RhIr2Se8 (P-1, no. 2) by SCAN => calculated VBM–CBM gap 0.00 eV
SnHg3S4 (Pm-3m, no. 221) by HSE06 => calculated VBM–CBM gap 0.00 eV
Pd7Mn3 (C2/m, no. 12), without spin polarization by PBEsol => calculated VBM–CBM gap 0.00 eV
Ga2Ti (Cmmm, no. 65), using the TiAl2 cell parameters by PBEsol => calculated VBM–CBM gap 0.00 eV
Se (C2/c) by PBEsol+D3 => calculated VBM–CBM gap 0.40 eV [experimental value: Se (hexagonal selenium, P3121): band gap 1.8 eV (quoted experimental value)]
Ca2Pd2Zn (Immm), +1.8% shear strain between [010] and [100] by HSE06 => calculated VBM–CBM gap 0.00 eV
Sn3Hf3C4Ge2 (P3m1), at 1 GPa by r2SCAN => calculated VBM–CBM gap 0.00 eV
Mg2PbS3 (P3m1, no. 156) by AM05 => calculated VBM–CBM gap 1.51 eV
CdTeMoO6 (P2_12_12, no. 18) by r2SCAN => calculated VBM–CBM gap 3.47 eV [experimental value: CdTeMoO6 (tetragonal, P-421m): band gap 3.59 eV]
Pd18Re2MgLi3 (I4mm, no. 107) by HSE06 => calculated VBM–CBM gap 0.00 eV
Cu3Au-type InNi3, [110]–[001] shear strain: +1.8% by WC => calculated VBM–CBM gap 0.00 eV [experimental value: unstrained InNi3 (P63/mmc): band gap 0 eV (a metal, no gap)]
Zn3Sr2Ge5 (P-4m2, no. 115) by PBEsol => calculated VBM–CBM gap 0.00 eV
C5H8Cl8V2O5 (P21/c), on the lattice of C5H8Cl8Nb2O5 by DD-r2SCANH => calculated VBM–CBM gap 3.21 eV
W3TaSe6Te2 (P-6m2, no. 187) by mBEEF => calculated VBM–CBM gap 0.00 eV
In4NPAs2 (P3m1, no. 156), pressurized to 4 GPa by PBEsol => calculated VBM–CBM gap 0.00 eV
AuSr2LiO4 (P4/mmm, no. 123), +1% (001) biaxial strain by HSE06 => calculated VBM–CBM gap 3.00 eV
GaCoFeRu (P4/nmm, no. 129) by HSE03 => calculated VBM–CBM gap 0.00 eV
In5Cu (P4/mmm, no. 123) by HSE06 => calculated VBM–CBM gap 0.00 eV
TlSeS (P2_1/c, no. 14), pressurized to 6 GPa by r2SCAN+D3(BJ) (remark: doubtful: so small a gap may close between the k-points) => calculated VBM–CBM gap 0.07 eV
FeS6F2 (P-1), spins alternating (001) planes by HSE06 => calculated VBM–CBM gap 2.59 eV
C6H28N6S6Sn2 (P-1, no. 2) by HSE06 => calculated VBM–CBM gap 3.97 eV
cadmium tin diarsenide (Ama2, no. 40), +0.75% (001) biaxial strain by HSE06 => calculated VBM–CBM gap 0.00 eV [experimental value: unstrained CdSnAs2 (chalcopyrite, I-42d): band gap 0.26 eV]
RuOsZr8 (P-1, no. 2), +0.8% [001] uniaxial strain by HISS => calculated VBM–CBM gap 0.00 eV
γ-TaNO, -0.8% (100) biaxial strain by HSE06 => calculated VBM–CBM gap 3.46 eV [experimental value: unstrained TaNO (C2/m): band gap 2.03 eV (powder, optical)]
Nb2ScLaSi2 (Ima2, no. 46), using the LuScNb2Si2 cell parameters by r2SCAN => calculated VBM–CBM gap 0.00 eV
Mg3Rh2 (P-3m1, no. 164) by LAK => calculated VBM–CBM gap 0.00 eV
SnCu5Si (P4/mmm, no. 123), -1% [110] uniaxial strain by PBEsol => calculated VBM–CBM gap 0.00 eV
LuLiCs2I6 (P4/mmm, no. 123), P4/mmm ordered phase, 67% dissimilar pairs by HSE06 => calculated VBM–CBM gap 3.82 eV
Mg2Pt4B (Cmmm), -2% biaxial strain in the (001) plane by HSE03 => calculated VBM–CBM gap 0.00 eV
zirconium titanate (I-4m2, no. 119) by HSE06 => calculated VBM–CBM gap 3.72 eV [experimental value: ZrTiO4 (alloy, Pbcn): band gap 3.65 eV (diffuse reflectance at room temperature)]
AuNa3Te2 (I4_132, no. 214), +2.4% [111] uniaxial strain by HSE06 => calculated VBM–CBM gap 2.90 eV
C2H6Se6 (P2_1/c, no. 14), pressurized to 2 GPa by HSE06+D3(BJ) => calculated VBM–CBM gap 0.44 eV